Calculated properties

According to MEAM (force field), hexagonal CoFe$_2$Ni in P$\bar{6}$m2, No. 187 has a bulk modulus K of 194 GPa.
According to PBEsol, tetragonal H$_4$InTh$_2$ in I4/mcm, No. 140 has a bulk modulus K of 104 GPa.
At the SevenNet-l3i5 (machine-learned potential) level, monoclinic B$_2$CoNi in P2$_1$/m, No. 11 shows a bulk modulus K of 296 GPa.
According to MACE-MPA-0 (machine-learned potential), tetragonal CoFeNi$_6$ in P4/mmm, No. 123 has a bulk modulus K of 215 GPa.
According to PET-MAD-S 1.6 (machine-learned potential), cubic Sn (elemental tin) in Fd$\bar{3}$m, No. 227 (at 8 gigapascals) has a bulk modulus K of 77 GPa. In the lab, Sn (diamond cubic (alpha), Fd-3m) at ambient pressure shows a bulk modulus of 43 GPa.
According to PBEsol, bcc vanadium metal has a bulk modulus K of 198 GPa. As measured, it has a bulk modulus of 151 GPa (polycrystal, 295 K, ultrasonic interferometry).
At the PET-MAD-S 1.6 (machine-learned potential) level, LiAlPtSn in F-43m shows a bulk modulus K of 99 GPa.
According to LDA, orthorhombic AgCuS (copper silver sulfide) in Cmcm, No. 63 (remark: doubtful: it relaxed to a cell whose proportions differ from the given one's by over 8%) has a bulk modulus K of 57 GPa.
At the PBEsol level, tetragonal Li$_2$O$_6$TiW in P4/m, No. 83 shows a bulk modulus K of 158 GPa.
According to MACE-MPA-0 (machine-learned potential), MgCuO2 in Amm2 has a bulk modulus K of 106 GPa.
According to SevenNet-0 (machine-learned potential), trigonal Al$_3$As$_2$GaSb$_2$ in P3m1, No. 156 has a bulk modulus K of 52 GPa.
At the r²SCAN+rVV10 level, Sn2GeSi in P-4m2 shows a bulk modulus K of 62 GPa.
According to PET-OMat-S (machine-learned potential), orthorhombic CdPb$_3$SeTe$_3$ in Pmmm, No. 47 has a bulk modulus K of 41 GPa.
According to LDA, hexagonal MoS$_2$Se$_2$W in P$\bar{6}$m2, No. 187 has a bulk modulus K of 59 GPa.
At the PBEsol level, TaNbC2 in P-3m1 shows a bulk modulus K of 302 GPa.
According to PBE, B2 cobalt monoaluminide in Pm$\bar{3}$m, No. 221 has a bulk modulus K of 181 GPa. In experiments on it, the bulk modulus is 162 GPa.
At the PBE level, tetragonal KLaO$_6$Sn$_2$ in P4/mmm, No. 123 shows a bulk modulus K of 142 GPa.
According to SevenNet-0 (machine-learned potential), Pb2SnTiO6 in P4mm has a bulk modulus K of 61 GPa.
According to PBEsol, orthorhombic TiSiO$_4$ (titanium orthosilicate) in Cmmm, No. 65 has a bulk modulus K of 257 GPa.
According to PBE, L12 MnZn$_3$ (remark: not the ground state) has a bulk modulus K of 84 GPa.
At the PET-OMat-S (machine-learned potential) level, chalcopyrite AGS shows a bulk modulus K of 60 GPa. Experimentally, it has a bulk modulus of 60 GPa (chalcopyrite).
At the MACE-MPA-0 (machine-learned potential) level, rhombohedral HfO$_4$Zr in R$\bar{3}$m, No. 166 (cell parameters taken from ZrTiO$_4$) shows a bulk modulus K of 326 GPa.
According to PET-OMat-S+D3(BJ) (machine-learned potential), Cd4SSeTe2 in Pm, no. 6 has a bulk modulus K of 46 GPa.
According to LDA, CuAu-type As$_2$GaIn has a bulk modulus K of 67 GPa.
At the MACE-MPA-0 (machine-learned potential) level, rhombohedral Al$_7$Au$_4$Ga in R3m, No. 160 shows a bulk modulus K of 102 GPa.
According to MACE-MPA-0 (machine-learned potential), tetragonal Co$_4$Fe$_5$Ni in P4/mmm, No. 123 has a bulk modulus K of 198 GPa.
According to MACE-MPA-0 (machine-learned potential), L12 LuAl3 in Pm-3m (on the lattice of LuGa3) has a bulk modulus K of 76 GPa.
According to SevenNet-l3i5 (machine-learned potential), monoclinic Au$_7$NaO$_4$ in C2/m, No. 12 has a bulk modulus K of 64 GPa.
According to MACE-MPA-0 (machine-learned potential), tetragonal As$_3$In$_4$P in I$\bar{4}$2m, No. 121 has a bulk modulus K of 57 GPa.
At the PBE+U level, cubic GeO$_4$Si in F$\bar{4}$3m, No. 216 shows a bulk modulus K of 126 GPa.
According to PBE, trigonal C$_3$GeSi$_2$ in P3m1, No. 156 has a bulk modulus K of 199 GPa.
According to LDA, trigonal Al$_3$As$_2$P in P3m1, No. 156 has a bulk modulus K of 79 GPa.